DFT results

Lu3GeS2 (space group P-3m1) / DFT (PBEsol) / single-crystal elastic constant C33: 138.9 GPa / single-crystal elastic constant C44: 78.03 GPa / orientationally averaged unscreened plasma frequency: 4.015 eV / intraband plasma energy for polarisation parallel to the basal plane: 4.234 eV / ħω_p,c: 3.535 eV / direction-averaged ρλ: 19.86 10⁻¹⁶ Ω m²
orthorhombic VCr₃W₂ (space group Amm2) / DFT (r2SCAN) (remark: doubtful: the reference from which the result counts may be unsound) / formation energy per atom: 0.12 eV/atom
monoclinic Hg₃In₃AsP₂Se₃ (space group Cm) / DFT (PBEsol) / incompressibility: 57 GPa
monoclinic PbHg₃TeSe₃ (space group Cm) / DFT (PBEsol) / polycrystalline shear modulus in the Voigt-Reuss-Hill approximation: 9.15 GPa / Hill Young's modulus EH: 22.77 GPa / ν_VRH: 0.244 / polycrystalline P-wave velocity: 1.815 km/s / shear sound speed (polycrystalline): 1.056 km/s
monoclinic MgVI₄ (space group P2/m) / SCAN0 / net magnetic moment μ: 0.50 μB/atom
triclinic Ag₂HgBr₂I₂ (space group P1) / hybrid DFT (HSE06) (remark: without LO-TO splitting) / highest Γ-point phonon frequency: 141 1/cm
LiNbO3-type ZnTiO3 (space group R3c), -3% biaxial strain in the (0001) plane / DFT (PBEsol) / lowest zone-center optical phonon frequency (negative if imaginary): 136.2 1/cm / mean electronic dielectric constant ε∞: 6.131 / direction-averaged n(0): 2.476 / birefringence (ne − no): -0.072
orthorhombic TiMo₂ (space group Cmmm) / BEEF-vdW / density of states within about 0.2 eV of the Fermi energy: 1.180 states/eV per atom
Cs2CaS2O8 (space group R-3m) / DFT (PBEsol) / formation energy per atom: -2.09 eV/atom
hexagonal Ta₂NbB₆ (space group P6/mmm) / SCAN / formation energy per atom: -0.65 eV/atom
orthorhombic Ti₃Ta₆Mo₂W (space group Immm) / DFT (r2SCAN) / mean atomic volume: 17.1 Å³ per atom
orthorhombic CdZn₇Se₂Te₆ (space group Pmm2), under biaxial strain of -0.8% in the (010) plane / DFT (r2SCAN) / energy relative to the unstrained structure: 1.084 meV atom⁻¹ / average in-plane normal stress (+ tensile, − compressive): -0.785 GPa
trigonal WMo₅ (space group P-3m1) / hybrid DFT (HSE06) / calculated bandgap: 0.00 eV
tetragonal SrRuO₃ (SRO) (space group I4/mcm), (110)-plane biaxial strain: +1%, cell clamped out of plane / TASK / net magnetic moment μ: 0.44 μB/atom; vs observed: SrRuO3 (Pnma): net moment = 0.324 μB/atom (roughly, extrapolated to 0 K, by SQUID magnetometry, on a single crystal)
tetragonal AuAg₃ (space group I4/mmm), under biaxial strain of -2% in the (001) plane / hybrid DFT (HSE06) / density of states within about 0.2 eV of the Fermi energy: 0.222 states/eV per atom / ⟨vF⟩: 15.11 10⁵ m/s / energy relative to the unstrained structure: 4.197 meV atom⁻¹ / average in-plane normal stress (+ tensile, − compressive): -2.229 GPa
tetragonal W₃Rh₂Pt (space group P4/mmm) / HSE12s / density of states within about 0.2 eV of the Fermi energy: 0.358 states/eV per atom
LiZnPO4 (space group I-4) / WC (remark: doubtful: it includes the strain energy of another functional's geometry) / formation energy per atom: -2.16 eV/atom
CoTaO3 (space group R-3), on the lattice of CoVO3 / hybrid DFT (HSE06) / maximum site-projected spin moment: 2.254 μB
monoclinic WAs₂ (tungsten diarsenide) (space group C2/m), +1% axial strain in the [010] direction / DFT (r2SCAN) (remark: without LO-TO splitting) / highest Γ-point phonon frequency: 290 1/cm
orthorhombic BaLa₂O₄ (space group Cmcm) / hybrid DFT (HSE06) / calculated bandgap: 4.04 eV
Ca2AuN (space group R-3m) / DFT (PBEsol) / calculated bandgap: 0.63 eV
B3 calcium oxide / DFT-LDA / mean atomic volume: 16.8 Å³ per atom; vs observed: CaO (Fm-3m): volume = 13.95 Å³/atom (298 K, diffraction)
rhombohedral Ga₃AlP₃Sb (space group R3m), at the lattice parameters of Ga₃AlAs₃Sb / DFT (PBEsol) / lowest zone-center optical phonon frequency (negative if imaginary): 48.61 1/cm
rhombohedral ScIn₂AlN₄ (space group R3m) / DFT (r2SCAN) / me*: 0.43 m_0
Sr2Ni2SiGe5 (space group Amm2) / DFT (r2SCAN) / formation energy per atom: -0.45 eV/atom
MgAg2GeS4 (space group I-4) / DFT (r2SCAN) / polycrystalline shear modulus in the Voigt-Reuss-Hill approximation: 16.30 GPa / Hill Young's modulus EH: 44.91 GPa / single-crystal elastic constant C11: 76.16 GPa / single-crystal elastic constant C12: 53.94 GPa / single-crystal elastic constant C13: 54.19 GPa
Sr2TaNO3 (space group Cmcm) / hybrid DFT (HSE06) / calculated bandgap: 1.97 eV
trigonal Cs₂AgRhCl₆ (space group P-3m1), under biaxial strain of +2% in the (10-10) plane / hybrid DFT (HSE06) / calculated minimum direct band gap: 2.705 eV
orthorhombic Cs₂ZnSn (space group Cmcm) / SevenNet-l3i5 (machine-learned potential) (remark: doubtful: it relaxed to a cell whose proportions differ from the given one's by over 8%) / formation energy per atom: -0.15 eV/atom
Bi4Se4I3Br (space group Cm) / PET-OMat-S+D3(BJ) (machine-learned potential) / polycrystalline shear modulus in the Voigt-Reuss-Hill approximation: 7.91 GPa / Hill Young's modulus EH: 20.63 GPa / max. Γ phonon freq. (computed cell): 177.2 1/cm / energy of mixing ΔE_mix (reference states: BiSeI and BiSeBr, both in space group P21/m): 1.549 meV atom⁻¹ / ν_VRH: 0.304
hexagonal HfCu₂ (space group P6/mmm) / PET-MAD-S 1.6 (machine-learned potential) / mean atomic volume: 14.8 Å³ per atom
tetragonal KNa₄CuO₂Se (space group P4/mmm), -1.5% axial strain in the [001] direction / hybrid DFT (HSE06) / calculated minimum direct band gap: 2.986 eV